DFT results

yttrium scandate (space group Ibca), (1 1 1) face
functional: r²SCAN
valence band maximum below the vacuum level: 5.85 eV

VFeCo$_4$Ga$_2$ (space group P4/mmm)
functional: r²SCAN
volume: 11.7 Å3/atom

ScMn$_6$Ge$_6$ (space group P6/mmm)
functional: r²SCAN
heat of formation: -0.29 eV per atom

D03 triiron aluminide
functional: r²SCAN
magnetic moment per atom: 1.85 μB per atom
experiment: saturation moment per atom 1.3 μB

Ag$_2$ZnSiTe$_4$ (space group I$\bar{4}$), (1 0 2) face
functional: r²SCAN
γ$_{surf}$: 0.34 J/m²

wurtzite-derived magnesium germanium nitride, (1 1 0) face
functional: r²SCAN
γ$_{surf}$: 1.92 J/m²

Sr3AlN3 (space group P63/m)
functional: HSE06
theoretical direct gap E$_g$^dir: 1.41 eV

La$_5$Sb$_3$ (space group P6$_3$/mcm)
functional: r²SCAN
remark: the magnetic order is undecided
magnetic moment per atom: 0.22 μB per atom

Ca5V3O12 (space group Pnma)
functional: r2SCAN+U
heat of formation: -3.03 eV per atom

CdZnTe$_2$ (space group I$\bar{4}$2d)
functional: r²SCAN
volume: 31.7 Å3/atom

Cu$_2$MgSiSeS$_3$ (space group Pmn2$_1$)
functional: HSE06
theoretical bandgap: 2.75 eV

Fe$_2$Pt (space group I4/mmm)
functional: r²SCAN
heat of formation: -0.19 eV per atom

zircon-type scandium vanadate (space group I4$_1$/amd), (1 0 1) face
functional: r²SCAN
γ$_{surf}$: 0.83 J/m²

LaPd$_2$ZnAl (space group P4/nmm), (1 0 3) face
functional: r²SCAN
γ$_{surf}$: 1.14 J/m²

dibromodichlorosilane (space group C2/c)
functional: rev-vdW-DF2
magnetic moment per atom: 0.00 μB per atom

InSiTe$_3$ (space group P$\bar{3}$1m)
functional: G0W0 from r2SCAN
theoretical minimum direct gap minus fundamental gap from G0W0, excluding exciton binding: 0.27 eV

LiLa(CN$_2$)$_2$ (space group P2$_1$/m)
functional: r²SCAN
magnetic moment per atom: 0.00 μB per atom

SrBrCl (space group Pnma)
functional: r2SCAN+rVV10
volume: 29.2 Å3/atom

SnP$_2$S$_6$ (space group R3)
functional: HSE06
theoretical direct gap E$_g$^dir: 2.37 eV
theoretical band gap in the presence of spin-orbit coupling: 2.16 eV
experiment: band gap 2.3 eV (layered rhombohedral R3, single crystal, UV-Vis-NIR transmission)

Mg$_2$Rh$_5$GeB$_2$ (space group P4/mbm), (1 1 0) face
functional: r²SCAN
WF: 4.54 eV

AsSe$_2$ (space group C2)
functional: diffusion Monte Carlo on cohesion (with LDA's fixed nodes, against r2SCAN)
ΔE$_{coh}$ (DMC − DFT): 0.05 eV per atom

Sr4Zn3Ga (space group Pmm2)
functional: r²SCAN
shear elastic modulus: 13 GPa
Young modulus: 34 GPa

ScCoSn (space group Pnma)
functional: r²SCAN
saturation magnetisation μ_0M_s: 0.00 T
magnitude of the spin polarisation P at the Fermi energy: 0.00 %
energy gain of the FM state over the most stable alternative spin configuration: -64 meV per magnetic atom

TiAsTe (space group Immm)
functional: r²SCAN
volume: 20.4 Å3/atom
experiment: volume 20.00 Å³/atom (153 K, diffraction)

K2CuVS4 (space group Fddd)
functional: the RPA on formation and cohesion (on r2SCAN's orbitals)
RPA energy of formation ΔE$_f$: -1.127 eV per atom

C$_2$H$_6$S$_2$ (space group P2$_1$/c)
functional: r2SCAN+D4
D$_{calc}$: 1.35 g/cm3
energy relative to competing phases: 53 meV atom⁻¹

Li$_5$Fe$_3$O$_8$ (space group Cmc2$_1$)
functional: r2SCAN+U
D$_{calc}$: 3.92 g/cm3
energy relative to competing phases: 62 meV atom⁻¹

Nb$_3$SiC (space group Cmcm)
functional: r²SCAN
D$_{calc}$: 7.35 g/cm3
energy relative to competing phases: -1 meV atom⁻¹
energy of cohesion: 7.03 eV per atom
DOS at E$_F$: 0.44 per eV per atom

YbPtIn (space group P-62m)
functional: the free ion's multiplets
theoretical free-ion effective moment per f ion at 300 K: 4.5 μB

Ca$_2$VO$_3$ (space group P$\bar{3}$m1)
functional: r2SCAN+U
D$_{calc}$: 4.03 g/cm3
energy relative to competing phases: 27 meV atom⁻¹

K$_2$Zn$_3$F$_8$ (space group C2/m)
functional: G0W0 for the filled bands (from r2SCAN, with r2SCAN's spin-orbit coupling)
theoretical E$_g$ (G0W0): 8.83 eV
theoretical G₀W₀ quasiparticle gap less the width of the topmost group of valence bands: 3.92 eV
G0W0 upper valence band width: 4.91 eV
theoretical G0W0 band gap minus the depth of the outermost core band below the VBM: -2.40 eV
G₀W₀ quasiparticle binding energy of the uppermost core band referenced to the top of the valence band: 11.23 eV
width of the state-free energy window above the outer core band: 6.31 eV

HfMoN$_2$ (space group P4/mmm), (0 0 1) face
functional: r²SCAN
remark: perhaps lowered by a distortion
γ$_{surf}$: 1.53 J/m²